Calculated properties

* orthorhombic KLiO in Cmce: r2SCAN electron effective mass 0.48 electron masses
* rhombohedral ordered Ta₀.₅Nb₀.₅C in R3̄m: linear response in PBEsol electron-phonon coupling λ 0.75
* TiP-type ZrAs in P6₃/mmc: r2SCAN phonon-limited resistivity at 300 K along the best direction in r2SCAN 32.29 μΩ cm
* monoclinic Li₂UO₄ in C2/m, temperature: 300: r2SCAN free path beyond which half of the heat is carried at 300 K by the Boltzmann equation in r2SCAN 31.1 nm
* tetragonal Mo₅Si₆ in I4/mmm: r2SCAN volume 13.8 Å³ per atom
* cubic Fe₃GaH in Pm3̄m: r2SCAN calculated band gap 0.00 eV
* tetragonal Li₂BeZnSb₂ in P4̄m2: HSE06, on the structure from r2SCAN+rVV10 electronic permittivity in HSE06 12.32
* trigonal BaCd₂Sb₂ in P3̄m1: r2SCAN+rVV10 magnetic moment 0.00 μB per atom
* SeO2 in Cc: r2SCAN volume 15.8 Å³ per atom; vs experiment: SeO2 (P42/mbc): volume = 14.65 Å³/atom (173 K, diffraction)
* tetragonal MgZrGa₂ in P4/mmm: PBEsol density 6.05 g/cm³, states at Fermi level 0.29 per eV per atom
* orthorhombic Na₅(HPO₄)(PO₄) in Pmn2₁: r2SCAN formation energy -2.23 eV per atom
* triclinic In₂Sn₁₇ in P1: an independent-particle absorption spectrum (r2SCAN+rVV10, shifted to HSE06's gap) birefringence at 589 nm 0.326, refractive index at 589 nm 4.61, calculated height of the onset of absorption above the band gap 0.15 eV
* HgGaBSe4 in Pc: r2SCAN+rVV10 magnetic moment 0.00 μB per atom
* rhombohedral YZrSe₂ in R3̄m, wavelength: 633, thickness: 10: PBEsol chroma C* 23, share of sunlight that a flat surface absorbs 30 %, transmittance of daylight through a film 10 nm thick 55 %, width of the hyperbolic range of photon energy 0.00 eV, contrast of the reflectance between polarisations at 633 nm 2 points, mean absorption of a small sphere in water from 400 to 700 nm 44.1 μm² per μm³
* triclinic SbAsO₂F₂ in P1̄: r2SCAN+D4 volume 15.5 Å³ per atom
* nickeline (NiAs) in P6₃/mmc: r2SCAN density 7.88 g/cm³; vs experiment: density = 7.78 g/cm³ (nickeline, specific gravity)
* sulvanite Cu₃NbS₄ in P4̄3m, temperature: 600, bands: hse06, carriers: electrons, doping: 21: strained cells' stresses (r2SCAN+rVV10) longitudinal modulus, as AMSET was given it 85 GPa
* rhombohedral ordered In₀.₅Ga₀.₅Se in R3m: r2SCAN+rVV10 formation energy -0.64 eV per atom
* trigonal BiAlTeO₆ in P3̄1c: a calculation of effective masses (r2SCAN on HSE06's structure, without spin-orbit coupling) hole mass in the lightest direction 0.46 mₑ, hole mass in the heaviest direction 0.84 mₑ, holes' distance to the next band at their edge 1.33 eV, electrons' least distance to the next band, among the states near their edge 0.91 eV, holes' least distance to the next band, among the states near their edge 1.12 eV, distance from the electrons' edge to the other spin's 0.00 eV
* AsPO4 in P21: r2SCAN magnetic moment 0.00 μB per atom
* cubic KB₆ in Pm3̄m: r2SCAN, at 300 K with vibrations volume at 300 K with vibrations by r2SCAN 10.81 Å³ per atom
* orthorhombic MgB₄ in Pnma: r2SCAN formation energy -0.17 eV per atom; vs experiment: formation enthalpy = -73.67 kJ/mol, or -0.1527 eV/atom (calorimetry)
* La3Ru4I in P-6m2: r2SCAN+rVV10 calculated band gap 0.00 eV
* rhombohedral TlYSe₂ in R3̄m: HSE06 calculated least direct gap 2.60 eV